DFT results

Calculations on xenotime yttrium orthophosphate with PET-OMAD-S (machine-learned potential) yield a cell volume per atom of 11.9 Å^3/atom. Experiment gives YPO4 (I41/amd) a volume of 11.90 Å³/atom (diffraction). Calculations on cadmium(II) telluride with DFT-PBE yield a theoretical smallest direct gap of 0.612 eV. Measurements on it find a band gap of 1.45 eV (bulk). With DFT-PBEsol, we obtain for cubic CuY in Pm-3m, no. 221 a density of 6.286 g/cm3, a mean nearest-neighbor separation of 2.968 Å, a lattice parameter along the a axis of 3.428 Å and an average distance from the Cu site to its 8 nearest neighbors of 2.968 Å. In experiments on it, a = 3.477 Å (CsCl type). With DFT (r2SCAN), we obtain for L12 scandium trialuminide (biaxially strained by +2.4% in the (111) plane) a cell volume per atom of 17.7 Å^3/atom.